First-principles data

r²SCAN gives ThRhAl (P-62m) a length of lattice vector a of 7.162 angstrom, a c-axis lattice parameter of 4.159 angstrom, a volumetric mass density of 9.759 g cm⁻³, an average distance from each atom to its closest neighbor of 2.801 angstrom and a min. internuclear distance of 2.639 angstrom. When it is measured, a = 7.183, c = 4.12 Å.
PBEsol gives a tin-for-aluminum substitution (next to 4 Ag, 1 Cu and 1 Ni) in NiAg2Cu2Al5 intermetallic (Cm) (1 of 15 replaced) an energy of substitution of 0.69 eV.
PBEsol predicts that a free-standing 2D crystal of antimony orthophosphate (SbPO4) has an E_vac − E_VBM of 6.70 eV.
PBEsol+D3(BJ) gives θ-Al2Cu (I4/mcm) a D(E) averaged from about 0.2 eV below to about 0.2 eV above EF of 0.344 states/eV per atom.
PBE predicts that a neutral W vacancy in WFe2B3 (Amm2) (36-atom cell) has a D(E) averaged from about 0.4 eV below to about 0.4 eV above EF of 0.594 states/eV per atom, a spin polarization P close to the Fermi level of -29.07 %, a total spin moment ms of the cell of 18.48 μ_B and a largest local spin magnetic moment μ_spin of 1.742 μ_B.
PBE gives the (110) surface plane of magnesium carbonate (MgCO3) (Pnma) (slab thickness = 7.0 Å) an E_vac − E_VBM of 6.45 eV.
PBEsol gives cadmium aluminum gallium telluride (CdAlGaTe4) (I-4) a transverse elastic wave velocity in the polycrystal of 1.789 km s⁻¹ and a θD from the mean sound velocity of 187.4 K.
rigid-ion Morse (force field) gives TiSnGe4O12 (C2) a transverse elastic wave velocity in the polycrystal of 3.622 km s⁻¹ and a θD from the mean sound velocity of 506.6 K.
PBE predicts that the half-Heusler NiMnSb (110) surface (F-43m) (slab thickness = 6.3 Å) (remark: doubtful) has a D(E) averaged from about 0.2 eV below to about 0.2 eV above EF of 0.374 states/eV per atom.
PET-MAD-S 1.6 (machine-learned potential) predicts that the (11-20) surface of LiGeSi (R3m) (7.7 Å film) has an E_surf of 0.78 J/m2.
PBE predicts that the (10-10) surface of HfN (P63/mmc) (5.4 Å film) has a computed band-gap energy of 0.00 eV. In experiments on bulk HfN (Fm-3m), the band gap is 0 eV (a metal, no gap).
PBEsol gives the (010) surface plane of hafnium zirconate (HfZrO4) (P21/m) (slab thickness = 7.1 Å) an E_surf of 1.16 J/m2.